First-principles data

At the DFT-PBE level, Co<sub>2</sub>Fe<sub>3</sub> [#123] shows a density of 8.237 g/cm³, a mean distance to the nearest neighbour of 2.460 Å, a lattice constant a of 2.840 Å, a lattice constant c of 14.26 Å and a mean distance from the Co site to its 12 nearest neighbours of 2.588 Å.
At the DFT (r2SCAN) level, CrW2CN2 [Amm2] shows an energy of formation of -0.32 eV per atom.
According to optB88-vdW, InMn<sub>3</sub>Ti<sub>3</sub>Sb [#38] (ε<sub>biax</sub> = +2.4% in the (001) plane, all other strains zero) (remark: doubtful) has a density of states within about 0.2 eV of the Fermi level of 0.869 states/eV per atom, a spin polarisation near the Fermi level of -18.73 % and a largest spin moment on one atom of 2.580 μB.
According to DFT-PBE, ScInN2 [R-3m] (-1.2% uniaxial strain along [1-100]) has a lattice constant a of 3.259 Å, a lattice constant c of 15.80 Å, a density of 6.386 g/cm³, a mean distance to the nearest neighbour of 2.267 Å, a shortest distance from Sc to its first shell of neighbours of 2.248 Å and a longest distance from Sc to its first shell of neighbours of 2.271 Å.
At the DFT-PBE level, ordered Cd<sub>0.5</sub>Zn<sub>0.5</sub>S [#156] (biaxial ε<sub>∥</sub> = +1.2%, (0001) plane) shows a calculated band gap of 1.32 eV.
According to PET-OMAD-S (machine-learned potential), WS<sub>3</sub> [#129] has a volume of 28.5 Å³ per atom.
According to DFT-PBE, Cu (biaxial ε<sub>∥</sub> = +2%, (001) plane) has a volume of 12.2 Å³ per atom. In experiments on unstrained Cu (Fm-3m), the volume is 11.60 Å³/atom (diffraction).
According to DFT (r2SCAN), ZrWS<sub>4</sub> [#187] (remark: doubtful) has a density of states within about 0.2 eV of the Fermi level of 0.145 states/eV per atom.